Simulation summary

r²SCAN gives rock-salt ZrN (Fm-3m) a DOS near E_F (about ±0.4 eV) of 0.314 states/eV per atom.
As measured, ZnTe (P63mc) has a band gap of 2.3 eV (nanostructure, micro-photoluminescence of single nanowires at room temperature). HSE06@PBE predicts that hexagonal ZnTe (P63mc) has a computed energy gap of 2.23 eV.
When MgSiO3 (enstatite, Pbca) is measured, the band gap is 8.8 eV (300 K, normal-incidence specular reflectance). WC gives monoclinic MgSiO3 (C2/m) a computed lowest direct band-gap energy E_dir of 4.497 eV.
RPBE gives a trigonal Sc2O3(0001) slab (P-3m1) (d_slab = 16.7 Å) an E_vac − E_CBM of 2.89 eV.
HSE06@PBE gives a rhombohedral Mg2SSe(11-20) slab (R-3m) (d_slab = 7.5 Å) an E_vac − E_CBM of 3.29 eV.
r²SCAN+rVV10 predicts that a trigonal Au2Ag(0001) slab (P-3m1) (d_slab = 21.1 Å) has a WF of 5.07 eV.
GGA-PBE predicts that the neutral point defect V_Al (site 4 of 6) in trigonal Al6As5Sb (P3m1) (36-atom simulation cell) has a total magnetic moment per cell of 0.956 Bohr magnetons and a max. atomic spin moment m_s of 0.071 Bohr magnetons.
GGA-PBE predicts that a neutral O interstitial in ZnSnN2 (P-6m2) (32-atom cell, from the pure elements) has a formation energy E_f of -0.23 eV.
RPBE gives the (110) surface of Cr (Im-3m) (10.1 Å film) (remark: doubtful) a DOS near E_F (about ±0.2 eV) of 0.955 states/eV per atom.
GGA-PBEsol predicts that the point defect Nb_Ti (site 1 of 2) in rhombohedral ScTi3N4 (R-3m) (16.7% Nb doping) has a DOS near E_F (about ±0.4 eV) of 0.348 states/eV per atom.
MS2 predicts that the (11-20) surface of CdZnS2 (P3m1) (7.9 Å film) (remark: doubtful: it includes the strain energy of another functional's geometry) has a γ_surf of 0.35 J/m^2.
MACE-MPA-0+D3(BJ) (machine-learned potential) gives the neutral point defect V_Te in trigonal In2Ga2Se3Te (P3m1) (32-atom supercell, referenced to the pure elements) a formation energy E_f of 1.24 eV.
GGA-PBEsol gives a rock-salt GeC(001) slab (d_slab = 6.5 Å) (remark: doubtful) a WF of 4.74 eV.
LDA gives a rhombohedral SnGeSTe(11-20) slab (R3m) (d_slab = 4.2 Å) a valence band maximum below the vacuum level of 5.02 eV.
LAK predicts that triclinic InAl2Sb3 (P1) has a computed largest energy gap near the Fermi level of 1.391 eV and a computed highest occupied to lowest unoccupied eigenvalue gap of 1.391 eV.
As measured, Pt (Fm-3m) has a mean surface energy of 2.28 J/m² (at the melting point). MEAM (force field) gives a cubic Pt(001) slab (Fm-3m) (d_slab = 7.9 Å) a γ_surf of 2.27 J/m^2.
LDA predicts that the (10-10) surface of H4NF (P63mc) (7.5 Å film) has a valence band maximum below the vacuum level of 7.11 eV.
MACE-MPA-0 (machine-learned potential) predicts that the point defect Si_In (site 1 of 5) in triclinic In5AlSb6 (P1) (1-in-10 replacement) has a substitution energy of 1.04 eV.
r²SCAN predicts that the (010) surface of CrSb2 (Pnnm) (6.9 Å film) (remark: not the ground state; doubtful: it includes the strain energy of another functional's geometry) has a γ_surf of 0.74 J/m^2.
MACE-MPA-0 (machine-learned potential) gives tetragonal AgTeSe2 (I4/mmm) a heat of formation of -0.02 eV/atom.
LDA predicts that the point defect N_C (5-fold site) in hexagonal InAl3C3 (P-6m2) (16.7% N doping) has an a-axis lattice constant of 3.348 Å, a unit-cell edge length c of 9.302 Å, a ⟨d_NN⟩ (dopant site, 5-fold coordination) of 2.023 Å and a per-atom volume change ΔV/V_0 of -2.696 %.
GGA-PBE gives Rb2CaZnBr6 (Fm-3m) a mass density of 3.735 g/cm^3, an average nearest-neighbor distance of 2.919 Å, an a-axis lattice constant of 11.04 Å and an avg. distance from Rb to its 12 NNs of 3.903 Å.
SevenNet-l3i5 (machine-learned potential) predicts that the (0001) surface of Ru3Ga (P63/mmc) (6.5 Å film) has a γ_surf of 1.97 J/m^2.
Experimentally, MgO (Fm-3m) has an ionisation energy of 6.7 eV (MIES). GGA-PBEsol predicts that the (110) face of periclase (MgO) (d_slab = 8.9 Å) has a valence band maximum below the vacuum level of 4.69 eV.